Computed values

Pb₁₀Si₆O₂₁Cl₂ (P6₃/m, hexagonal) was studied in HSE06, where its theoretical E_g^dir equals 3.89 eV.
Within rev-vdW-DF2, lead lutetium silver sulfide (PbLuAgS₃) (Cmcm, orthorhombic) is found to have a heat of formation of -1.05 eV atom⁻¹.
Within r2SCAN, niobium cobalt rhodium boride (Nb₂CoRhB₂) (P2₁/m, monoclinic) is found to have a volume of 11.6 Å³/atom.
Within PBE, protactinium ruthenium antimonide (Pa₂RuSb₄) (P4̄m2, tetragonal) is found to have a density of 9.82 g/cm^3, a decomposition energy ΔE_d (compound minus competing phases) of 36 meV per atom, an E_coh of 4.98 eV atom⁻¹ and a total DOS at the Fermi energy of 0.80 per eV per atom.
ZnB₂S₄ (Pc, monoclinic) was studied in r2SCAN, where its density equals 3.25 g/cm^3 and its E_coh equals 4.25 eV atom⁻¹.
ArCr₂CBr₂ (P3̄m1, trigonal) was studied in r2SCAN+rVV10, where its site magnetic moment (max.) equals 2.40 μ_B, its magnetization equals 0.00 T and its energy of the lowest non-ferromagnetic order relative to the ferromagnetic state equals -350 meV per magnetic atom.
Li₆Si₂O₇ (P4̄2₁m, tetragonal) was studied in r2SCAN+rVV10, where its theoretical bandgap equals 5.07 eV.
rubidium copper telluride (RbCuTe) (P6₃/mmc, hexagonal) was studied in HSE06, where its theoretical bandgap equals 1.51 eV.
Within HSE06, BiPbO₂I (Cmcm, orthorhombic) is found to have a theoretical bandgap of 2.76 eV. When BiPbO2I (alloy, I4/mmm) is measured, the band gap is 2.34 eV (optical absorption).
Within r2SCAN+U, NaMnCrO4 (Pnma) is found to have a magnetic moment per atom of 0.86 Bohr magnetons per atom.
Within diffusion Monte Carlo on cohesion (with LDA's fixed nodes, against r2SCAN), cesium potassium phosphide (CsK₂P) (Fm3̄m, cubic) is found to have a DMC correction to the cohesive energy of 0.03 eV atom⁻¹.
iron vanadium oxide (Fe₃VO₆) (Pna2₁, orthorhombic) was studied in HSE06, where its theoretical bandgap equals 1.86 eV.